With r2SCAN meta-GGA, we obtain for Ba₂BiF (P4/nmm) a formation energy per atom of -2.31 eV per atom.
Calculations on Sc₃Hg₄C (Immm) with r2SCAN meta-GGA yield a formation energy per atom of -0.38 eV per atom.
With r2SCAN+rVV10, we obtain for Tl2SnTe2 (P1) a formation energy per atom of -0.30 eV per atom.
With r2SCAN+rVV10, we obtain for Li₂Ge(CN₂)₂ (P3̄m1) a formation energy per atom of -0.28 eV per atom.
Calculations on Sr2FeO3Cl (P4/nmm) with DFT (PBE) yield a formation energy per atom of -2.29 eV per atom.
With r2SCAN meta-GGA, we obtain for Li₂MoO₄ (C2/c) a formation energy per atom of -2.27 eV per atom. When Li2MoO4 (R-3) is measured, the formation enthalpy is -1520 kJ/mol (298.15 K, National Bureau of Standards evaluation of thermochemical measurements).
Calculations on WOs (Pmma) with DFT (PBE) yield a formation energy per atom of 0.09 eV per atom.
With rev-vdW-DF2, we obtain for IrPSe (P2₁3) a formation energy per atom of -0.64 eV per atom.
With r2SCAN meta-GGA, we obtain for trirutile-type LiV₂F₆ a formation energy per atom of -3.23 eV per atom.
Calculations on NiCoAl₂S₄ (I4̄) with r2SCAN meta-GGA yield a formation energy per atom of -0.85 eV per atom.
With r2SCAN meta-GGA, we obtain for CuNiO(SO4) (C2/c) a formation energy per atom of -1.18 eV per atom.
With r2SCAN+U+rVV10, we obtain for Cs₂CrBr₄ (P4/mmm) a formation energy per atom of -1.57 eV per atom.
Calculations on Lu₂Pd₂Pb (P4/mbm) with r2SCAN meta-GGA yield a formation energy per atom of -0.86 eV per atom.
Calculations on NiCl2 (Fd-3m) with DFT (PBE) yield a formation energy per atom of -0.67 eV per atom. When NiCl2 (R-3m) is measured, the formation enthalpy is -73 kcal/mol (298 K).
With r2SCAN+U, we obtain for ScMoI₂Cl₄ (Pmma) a formation energy per atom of -1.54 eV per atom.
Calculations on Cs₃SbO₃ (P2₁3) with HSEsol yield a formation energy per atom of -1.53 eV per atom.